DFT results

3C-SiC (F-43m) was studied in RPBE, where its volume per atom equals 11 A^3/atom. In experiments on it, the volume is 10.35 Å³/atom (diffraction). Within DFT (r2SCAN), NaLiSn4As4 (P2/m) (+1.6% isotropic strain within the (001) plane) is found to have a volume per atom of 25 A^3/atom. Within DFT-PBE, BaCd2PAs (P4mm) is found to have a volume per atom of 31 A^3/atom. CoBi2GeO6 (R3) (-1.5% isotropic strain within the (0001) plane) was studied in PET-OMat-S (machine-learned potential), where its volume per atom equals 12 A^3/atom. Within PBEsol+D3(BJ), AuAg2In (P-6m2) is found to have a volume per atom of 17 A^3/atom. Within DFT-PBE, Zr6GaSn (P-6m2) (-2% isotropic strain within the (0001) plane) is found to have a volume per atom of 21 A^3/atom. Within PET-MAD-S 1.6+D3(BJ) (machine-learned potential), InTe (R3m) is found to have a volume per atom of 35 A^3/atom. Experiment gives InTe (Fm-3m) a volume of 29.22 Å³/atom (diffraction). Within MACE-MPA-0 (machine-learned potential), Mg3ZnO4 (Pm-3m) is found to have a volume per atom of 10 A^3/atom. GaAlAsSb (P3m1) ([0001] axis strained uniaxially by +1.6%) was studied in DFT (LDA), where its volume per atom equals 25 A^3/atom. Within PET-OMat-S (machine-learned potential), SnWO5 (Pmn21) ([100] axis strained uniaxially by -1.5%) is found to have a volume per atom of 14 A^3/atom. Within GFN1-xTB (tight binding), PbGe7 (I-42m) is found to have a volume per atom of 26 A^3/atom. Within DFT-PBEsol, Ga3PAsSb (Imm2) is found to have a volume per atom of 24 A^3/atom. TiGe (Fm-3m) was studied in MACE-MPA-0 (machine-learned potential), where its volume per atom equals 17 A^3/atom. β-brass (CuZn) was studied in DFT (LDA), where its volume per atom equals 12 A^3/atom. Experimentally, it has a volume of 12.77 Å³/atom (diffraction). Within DFT-PBEsol, ScInAlN3 (P3m1) is found to have a volume per atom of 11 A^3/atom. Within revPBE+D3(BJ), 1T-SnSe2 (P-3m1) is found to have a volume per atom of 25 A^3/atom. In experiments on it, the volume is 25.74 Å³/atom (diffraction). Zn2SSe (P3m1) (-0.8% biaxial strain in the (0001) plane) was studied in DFT-PBEsol, where its volume per atom equals 21 A^3/atom. Within PET-MAD-S 1.6 (machine-learned potential), NaTl (P4/mmm) (atomic ordering with Pm-3m symmetry) is found to have a volume per atom of 27 A^3/atom. As measured, NaTl (Fd-3m) has a volume of 25.97 Å³/atom (diffraction). Within DFT-PBEsol, InLiO (P4/mmm) is found to have a volume per atom of 13 A^3/atom. Within PBE+U, Na2NiV3O10 (Pm) is found to have a volume per atom of 14 A^3/atom. Cd3In2SiO8 (Cm) was studied in DFT (LDA), where its volume per atom equals 13 A^3/atom. Within DFT-PBEsol, YScAlN3 (P3m1) (-1.6% isotropic strain within the (10-10) plane) is found to have a volume per atom of 11 A^3/atom. Within PET-OMAD-S (machine-learned potential), Mg4ZnO5 (I4/m) (+2% isotropic strain within the (001) plane) is found to have a volume per atom of 10 A^3/atom. Within SevenNet-l3i5 (machine-learned potential), BaSrHfSnO6 (F-43m) is found to have a volume per atom of 14 A^3/atom.